Computed values

Crystal; Space group; System; Method; Remark; Result; experiment
Ga3ScAl2N6; P31m; -; DFT-PBEsol; -; formation energy -1.09 eV/atom; -
AlCu(1 1 0); P4/mmm; 7.9 Å film; DFT-PBEsol; -; "mean distance to the nearest neighbour 2.555 Å; distance between the film's outermost nuclei 6.133 Å; shortest distance between two atoms 2.517 Å"; -
In₄PN₃; P-43m; -; PET-OMAD-S (machine-learned potential); -; formation energy 0.06 eV/atom; -
AgCu₂Al₃O₆(1 0 0); C2/m; 6.5 Å film; DFT-PBEsol; -; "mean distance to the nearest neighbour 1.811 Å; distance between the film's outermost nuclei 5.948 Å; shortest distance between two atoms 1.691 Å"; -
CaF₂; Fm-3m; -; DFT-PBEsol; doubtful: it includes the strain energy of another functional's geometry; formation energy -3.92 eV/atom; formation enthalpy -1228 kJ/mol, or -4.2425 eV/atom (fluorite, 298.15 K)
PtPdSi2; Pmc21; (010) surface, 6.0 Å film; DFT (r2SCAN); doubtful: it includes the strain energy of another functional's geometry; surface energy 2.04 J/m2; -
Ga₅P₂As₃; Cm; Al-for-Ga substitution (site 1 of 5), 1 in 15; DFT-PBEsol; doubtful; substitution energy -0.31 eV; -
chalcopyrite CuInS2; I-42d; (110) surface, 9.9 Å film; DFT-PBE; -; "mean distance to the nearest neighbour 2.331 Å; distance between the film's outermost nuclei 8.328 Å; shortest distance between two atoms 2.222 Å"; -
CsAsSe₂; P2₁/c; neutral As monovacancy (site 1 of 2), 32-atom cell, from the pure elements; PBEsol+D3; doubtful: it includes the strain energy of another functional's geometry; formation energy 1.29 eV; -
Ti₂CO₆; C222; -; DFT-PBEsol; -; calculated band gap 3.19 eV; -
GeSi₂N₄; Cc; neutral N monovacancy (site 2 of 4), 28-atom cell; PBE+D3(BJ); -; "calculated widest gap near the Fermi level 1.010 eV; calculated gap between filled and empty levels 0.151 eV"; -
purple plague (AuAl2); Fm-3m; (111) surface, 10.4 Å film; DFT-PBEsol; -; work function 4.22 eV; -
Cd₃SSe₂; P3m1; Li-for-Cd substitution (site 6 of 6), 1 in 18; DFT-PBEsol; -; "lattice constant a 4.213 Å; lattice constant c 20.85 Å; mean distance from the doped site to its 4 nearest neighbours 2.499 Å; change in volume per atom -1.366 %"; -
MoAlB MAB phase(0 0 1); -; 4.6 Å film; DFT (LDA); -; calculated band gap 0.00 eV; bulk MoAlB (Cmcm): band gap 0 eV (a metal, no gap)
Sb2S3; C2/m; sheet, 2 layers; PBE+D3(BJ); -; calculated smallest direct gap 1.067 eV; bulk Sb2S3 (Pnma): smallest direct gap 1.72 eV (single crystal, optical absorption)
SrAuSi3; I4mm; under +0.75% of biaxial strain in the (001) plane (on the ordered crystal's own axes); DFT (r2SCAN); -; density of states within about 0.4 eV of the Fermi level 0.236 states/eV per atom; -